We ran r²SCAN+D4 on silicon disulfide (P21/c) and found that its rigidity modulus is 11 GPa and its modulus of elasticity in tension is 26 GPa.
We ran r²SCAN on VTiN (P4/nmm) and found that its relative width of the superconducting gap distribution on the Fermi surface in r2SCAN, with any spin-orbit coupling correction is 414 %, its clean-limit London penetration depth (r2SCAN, with any spin-orbit correction) is 47 nm, its coherence length ξ of the defect-free superconductor from r2SCAN, with any correction for spin-orbit interaction is 4861 nm, its λ × mean-squared phonon energy from r2SCAN (SOC correction included, if any) is 566 meV², its ω_log (r2SCAN, with any SOC correction) is 33.6 meV and its J_d (clean limit) is 0.93 MA/cm².
We ran r²SCAN on the (310) xenotime-type gadolinium arsenate surface and found that its surface energy is 0.85 J m-2.
We ran r²SCAN+U, of the electrons alone, at long wavelengths on gallium molybdate (Pbcn) and found that its index of refraction is 1.801 and its Δn is 0.028.
We ran r²SCAN on cubic antiperovskite Ca3SbN and found that its atomic volume is 22.8 Å³/atom. Experiment gives Ca3SbN (Pm-3m) a volume of 22.87 Å³/atom (diffraction).
We ran r²SCAN+rVV10 on TcSc3 (P63/mmc) and found that its magnetic moment is 0.00 μB/atom.
We ran r²SCAN on RuNb (P4/mmm) and found that its maximum local magnetic moment is 0.37 μB, its saturation magnetisation μ_0M_s is 0.15 T, its unsigned degree of spin polarisation at E_F is 34 % and its magnetic energy difference ΔE = E_other − E_FM (lowest-energy other order) is 6 meV per magnetic atom.
We ran strained cells' stresses (r²SCAN+rVV10) on CuNa3Te2 (Pnma) and found that its longitudinal elastic constant supplied to AMSET is 39 GPa.